[SCAN] indium metal(111) slab [Im-3m], 10.7-Å-thick slab: work function = 4.0 eV [measured: In (tetragonal, In type, I4/mmm): work function = 4.08 eV]
[PBE] Al12P9SbAs2 [Cm]: formation energy = -0.5 eV per atom
[MACE-MPA-0 (machine-learned potential)] CoNiCdGe [P4mm], (110) surface, 4.0 Å film: surface energy = 0.9 J/m²
[HSE06@PBE] Ga2SeS [R3m], 2D form, 3L (remark: doubtful): electron affinity = 3.4 eV
[r²SCAN] WMo3S4Se4 [R3m]: calculated smallest direct gap = 1.604 eV
[PBE] Cd4Hg2S3Se3 [P3m1], Ga substituting for Hg (next to 4 S), 16.7% Ga: lattice constant a = 4.308 Å, lattice constant c = 20.97 Å, mean distance from the doped site to its 4 nearest neighbours = 2.366 Å, change in volume per atom = -0.537 %
[MACE-MPA-0 (machine-learned potential)] BNbS4 [I4_1/amd]: volume = 18 Å³ per atom
[SevenNet-l3i5+D3(BJ) (machine-learned potential)] Sn3Ti2S5Se5 [P3m1]: elastic constant C44 = 11.67 GPa
[HSE06@PBE] BiSbS3 [P2_1/m], 2D form, 2L: ionization potential = 6.1 eV
[HSE06@PBE] KO4Br(001) slab [I4_1/a], 13.0-Å-thick slab: electron affinity = 3.8 eV
[r²SCAN] SnTiBa2O6 [Fm-3m] (remark: doubtful): hole mass (harmonic mean over directions) = 1.087 m_e
[HSE06@PBE] GaInS3(10-10) slab [R32], 3.7-Å-thick slab: ionization potential = 7.1 eV
[LDA] orthorhombic chromium(III) vanadate: largest spin moment on one atom = 2.560 μB [measured: ordered moment = 2.1 μB (for Cr, 4.2 K)]
[PBEsol] PtSe2, sheet: electron affinity = 4.3 eV
[PBE] Bi3La, thin film exposing the (111) face, thickness ≈ 9 Å, Sn substituted for the outermost Bi (remark: doubtful): density of states within about 0.2 eV of the Fermi level = 0.682 states/eV per atom
[PBE] α-cristobalite SiO2 [P41212]: volume = 15 Å³ per atom [measured: volume = 14.27 Å³/atom (296 K, diffraction)]
[rev-vdW-DF2] C54 TiGe2 [Fddd], (100) surface, 5.0 Å film: work function = 4.2 eV
[PBE+D3(BJ)] indium monophosphide(110) slab, 8.3-Å-thick slab: ionization potential = 5.1 eV [measured: ionisation energy = 5.69 eV (zincblende, (110) face, 300 K, photoemission)]
[HSE06] MgLiAs(100) slab [P4/nmm], 5.9-Å-thick slab: calculated band gap = 0.0 eV
[LDA] beta-gallium sesquioxide(100) slab, 6.0-Å-thick slab: calculated band gap = 2.2 eV [measured: bulk Ga2O3 (β, C2/m): optical gap = 4.7 eV (single crystal, (100) face, UV transmission)]
[r²SCAN] rock-salt BaS [Fm-3m], neutral O interstitial, 32-atom cell: largest shift of a host atom = 0.212 Å
[PW91] wurtzite ZnO [P63mc], (10-10) surface, 11.4 Å film: electron affinity = 5.0 eV [measured: electron affinity = 4.6 eV (single crystal, (10-10) face, sputtered and annealed, extrapolated to time zero after annealing, ARUPS)]
[WC] vacancy-ordered double perovskite rubidium hexachlorotitanate(IV) [Fm-3m], (111) surface, 11.8-Å-thick slab: surface energy = 0.1 J/m²
[LDA] molybdomenite (lead(II) selenite), 2D form, 2L: ionization potential = 6.1 eV